compound & symmetry & case & theory & remark & highest zone-center phonon frequency [cm-1] & expt. \\
\hline
In3BP3Sb & Amm2 & - & DFT (PBEsol) & without LO-TO splitting & 596 & - \\
hexagonal CsZnSb & P63/mmc & - & DFT (PBEsol) & without LO-TO splitting & 200 & - \\
tetragonal ordered Cs0.5Rb0.5AgS & P4mm & - & PBEsol+D4 & without LO-TO splitting & 230 & - \\
indium mononitride & - & -2.4% uniaxial strain along [11-20] & PET-MAD-S 1.6 (machine-learned potential) & without LO-TO splitting & 578 & InN (F-43m): highest zone-centre phonon = 457 cm⁻¹ (film, Raman scattering) \\
trigonal Lu2CN2O2 & P-3m1 & - & r2SCAN meta-GGA & without LO-TO splitting & 2143 & - \\
NiPtAl2 & Fm-3m & - & PET-OMat-S (machine-learned potential) & without LO-TO splitting & 305 & - \\
monoclinic SbS2 & C2/m & - & rVV10 & without LO-TO splitting & 442 & - \\
Ga3AlN2P2 & Cm & -0.75% uniaxial strain along [010] & DFT (PBEsol) & without LO-TO splitting & 558 & - \\
tetragonal NOClF4 & I4cm & at 3 GPa & r2SCAN+D3(BJ) & without LO-TO splitting & 2295 & - \\
orthorhombic Ag4Zn2Ge & Cmmm & - & DFT (PBEsol) & without LO-TO splitting & 208 & - \\
BaPb2Te3 & P-3m1 & - & AM05 & without LO-TO splitting & 118 & - \\
Mg3ZnO4 & P4/mmm & - & DFT (PBEsol) & without LO-TO splitting & 602 & - \\